Task: estimate the r²SCAN result for ScC6As (P63mc) (remark: without LO-TO splitting).
Answer: maximum zone-center phonon frequency (no LO-TO splitting) 2055 1/cm

Task: estimate the r²SCANh result for tetragonal CsRbLuGaO4 (#82) (remark: without LO-TO splitting).
Answer: maximum zone-center phonon frequency (no LO-TO splitting) 774 1/cm

Task: estimate the r²SCAN+rVV10 result for rhombohedral ordered Sn0.125Ge0.875Te (#160) (remark: without LO-TO splitting).
Answer: maximum zone-center phonon frequency (no LO-TO splitting) 181 1/cm

Q: What does r²SCAN give for hexagonal Gd2O3 (remark: without LO-TO splitting)?
A: The maximum zone-center phonon frequency (no LO-TO splitting) is 476 1/cm.
Measurements on Gd2O3 (Ia-3) find a highest zone-centre phonon of 569 cm⁻¹ (powder, Raman).

Q: What does r²SCAN give for monoclinic LiMgScWN4 (#7) (remark: without LO-TO splitting)?
A: The maximum zone-center phonon frequency (no LO-TO splitting) is 880 1/cm.

Q: What does r²SCAN give for rhombohedral NaVO3 (#161) (remark: without LO-TO splitting)?
A: The maximum zone-center phonon frequency (no LO-TO splitting) is 935 1/cm.

Task: estimate the HSE result for monoclinic LuTaO4 (#13) (remark: without LO-TO splitting).
Answer: maximum zone-center phonon frequency (no LO-TO splitting) 832 1/cm

Q: What does HSEsol give for wurtzite BeTe (#186) (remark: without LO-TO splitting)?
A: The maximum zone-center phonon frequency (no LO-TO splitting) is 522 1/cm.
In experiments on BeTe (F-43m), the highest zone-centre phonon is 461 cm⁻¹ (film, Raman scattering).

Q: What does HSE give for Ag3Ir5S9 (R-3) (remark: without LO-TO splitting)?
A: The maximum zone-center phonon frequency (no LO-TO splitting) is 430 1/cm.

Q: What does r²SCANh give for trigonal NdTiNbO6 (#143) (remark: without LO-TO splitting)?
A: The maximum zone-center phonon frequency (no LO-TO splitting) is 765 1/cm.

Q: What does r²SCAN+rVV10 give for Rb2ZrAs2 (Ibam) (remark: without LO-TO splitting)?
A: The maximum zone-center phonon frequency (no LO-TO splitting) is 295 1/cm.

Task: estimate the r²SCAN result for orthorhombic SiO2 (#33) (remark: without LO-TO splitting).
Answer: maximum zone-center phonon frequency (no LO-TO splitting) 1226 1/cm
Measurements on SiO2 (P42/mnm) find a highest zone-centre phonon of 966.2 cm⁻¹ (Raman).

Task: estimate the r²SCAN result for monoclinic Cu6Cr3RhMo4O24 (#15) (remark: without LO-TO splitting).
Answer: maximum zone-center phonon frequency (no LO-TO splitting) 762 1/cm

Q: What does r²SCAN give for monoclinic YTiRuO6 (#11) (remark: without LO-TO splitting)?
A: The maximum zone-center phonon frequency (no LO-TO splitting) is 814 1/cm.

Task: estimate the r²SCANh result for cubic TlPaO3 (#221) (remark: without LO-TO splitting).
Answer: maximum zone-center phonon frequency (no LO-TO splitting) 406 1/cm

Q: What does r²SCAN give for Zr3Pd3Sb4 (I-43d) (remark: without LO-TO splitting)?
A: The maximum zone-center phonon frequency (no LO-TO splitting) is 234 1/cm.

Q: What does r²SCAN give for MgAl2SiP4 (Pc) (remark: without LO-TO splitting)?
A: The maximum zone-center phonon frequency (no LO-TO splitting) is 485 1/cm.